Computed values

Ta3Co [Pm-3n]
functional: DFT-r2SCAN
ρ: 15.45 g/cm^3
energy above the convex hull of competing phases: 95 meV atom⁻¹
atomisation energy per atom: 7.19 eV/atom
density of states at the Fermi level: 0.50 per eV per atom

Li2GeN2 [P21/c]
functional: DFT-r2SCAN
bulk modulus B: 89 GPa

Pb$_{2}$S$_{5}$ [P1, no. 1]
functional: r²SCAN+rVV10
net magnetic moment μ: 0.0 μ_B/atom

Rh2O3(II)-type Ga$_{2}$O$_{3}$
functional: r²SCANh
cell volume per atom: 9 A^3/atom
experimental value: Ga2O3 (C2/m): volume 10.44 Å³/atom (273 K, diffraction)

GaTi3N2 [P63/mmc]
functional: DFT-r2SCAN
ρ: 5.68 g/cm^3
energy above the convex hull of competing phases: 21 meV atom⁻¹
atomisation energy per atom: 5.93 eV/atom
density of states at the Fermi level: 0.58 per eV per atom

HfAu9 [C2/m], (113) surface
functional: PET-MAD, on structures that it relaxed and DFT didn't
remark: on (113), with the saddle 0.74 eV below the gas
energy barrier for dissociating gaseous H$_{2}$O on the surface from a machine learning force field (MLFF), with structures optimised by the same model: 0.00 eV

tetragonal MoB
functional: DFT-r2SCAN
r2SCAN full-QHA average linear CTE at room temperature: 5.6 10⁻⁶/K
fraction of the positive contribution to thermal expansion canceled by modes with negative Grüneisen parameters at room temperature (r2SCAN): 0.00 %

Tl$_{2}$Ca$_{3}$Br$_{8}$ [C2/m, no. 12]
functional: DFT-HSE06
calculated minimum direct band gap: 5.03 eV

Bi$_{12}$MnIn$_{3}$O$_{28}$ [P1, no. 1]
functional: DFT-r2SCAN
remark: the magnetic order is undecided
largest atomic magnetic moment: 2.39 μ_B
saturation magnetisation μ_0M_s: 0.04 T
energy change from FM to the most stable non-FM ordering: 0.0 meV per magnetic atom

γ-Sn$_{3}$N$_{4}$
functional: DFT-r2SCAN
net magnetic moment μ: 0.0 μ_B/atom

K2FeF5 [C2/m]
functional: r²SCAN+U (on a learned potential's structures, which DFT didn't relax again where its forces were small, with any size correction from that potential's own relaxations)
migration energy for vacancy-mediated F diffusion along the most favorable pathway: 0.129 eV

VSCl [C2/m, no. 12], (201)-oriented surface
functional: r²SCAN+D4
E$_{surf}$: 0.3 J/m2

AgAl$_{3}$As$_{2}$Se$_{2}$ [P$\bar{4}$m2, no. 115]
functional: DFT-HSE06
valence band complexity factor N$_{v}$*K* from HSE06: 0.9
smallest principal hole effective mass (HSE06): 0.81 m_0
maximum effective mass of holes over all directions with the HSE06 hybrid functional: 1.30 m_0
min[E$_{VB1}$(k) − E$_{VB2}$(k)] for the top two valence bands near the VBM (HSE06): 0.07 eV
assured hole Fermi surface complexity factor (HSE06): 0.9
assured HSE06 hole DOS effective mass: 0.84 m_0

Mg$_{2}$Cd$_{3}$Se$_{5}$ [I$\bar{4}$m2, no. 119]
functional: DD-RSH-CAM with spin-orbit coupling
calculated bandgap energy: 2.7 eV

Pd$_{13}$Ge$_{2}$ [P$\bar{1}$, no. 2]
functional: DFT-r2SCAN
mean energy for a set of vacant lattice sites: 0.56 eV

GeNbSe$_{6}$ [P$\bar{1}$, no. 2]
functional: r²SCAN+rVV10
bulk modulus B: 32 GPa

PdPt$_{6}$Cu [Fm$\bar{3}$m, no. 225]
functional: DFT-r2SCAN
ρ: 18.80 g/cm^3
energy above the convex hull of competing phases: 2 meV atom⁻¹
atomisation energy per atom: 5.32 eV/atom
density of states at the Fermi level: 1.18 per eV per atom

Fe$_{4}$Ni$_{5}$Zn [Pmmm, no. 47]
functional: DFT-r2SCAN
G: 83 GPa
elastic modulus: 216 GPa

ScSbO$_{4}$ [Pbcn, no. 60], (110)-oriented surface
functional: r²SCAN+rVV10
E$_{surf}$: 1.2 J/m2

Mg$_{2}$Ga$_{2}$Se$_{3}$S$_{2}$ [P$\bar{3}$m1, no. 164]
functional: r²SCAN+rVV10
G: 24 GPa
elastic modulus: 61 GPa

KBiMgCl6 [P-31c]
functional: r²SCAN+rVV10
G: 8 GPa
elastic modulus: 21 GPa

Y27GeN26 [Fm-3m]
functional: r²SCANh
remark: the magnetic order is undecided
net magnetic moment μ: 0.0 μ_B/atom

BaGaN [Cmcm, no. 63]
functional: DFT-HSE06
cell volume per atom: 23 A^3/atom

weberite-type La$_{3}$TaO$_{7}$ [Cmcm, no. 63]
functional: DFT-r2SCAN
calculated minimum direct band gap: 4.11 eV
experimental value: band gap 4.6 eV (orthorhombic weberite)

Ti$_{18}$Pt$_{42}$O [C2/m, no. 12], nonmagnetic calculation
functional: DFT-r2SCAN
cell volume per atom: 15 A^3/atom

1T-NbTe$_{2}$
functional: r²SCAN+D4
bulk modulus B: 30 GPa

Y$_{6}$TeO$_{12}$ [R$\bar{3}$, no. 148]
functional: DFT-r2SCAN
cell volume per atom: 14 A^3/atom

Fe$_{13}$Ti$_{7}$O$_{30}$ [P1, no. 1]
functional: r²SCAN+U
ρ: 4.90 g/cm^3
energy above the convex hull of competing phases: 28 meV atom⁻¹

LiUF$_{5}$ [I4$_{1}$/a, no. 88]
functional: r²SCAN+rVV10
ρ: 6.38 g/cm^3
energy above the convex hull of competing phases: -32 meV atom⁻¹
atomisation energy per atom: 5.54 eV/atom

scheelite-type SrZnF$_{4}$
functional: DFT-r2SCAN
net magnetic moment μ: 0.0 μ_B/atom

BiAuO2 [Cmcm]
functional: DFT-r2SCAN
cell volume per atom: 20 A^3/atom

Ba$_{3}$TaAs$_{3}$O [Pnma, no. 62], tin substituting for tantalum
functional: r²SCAN+rVV10, against HSE06's band edges
acceptor ionization energy: 0.17 eV
trap depth of the deepest defect level, relative to the nearest band edge: 0.17 eV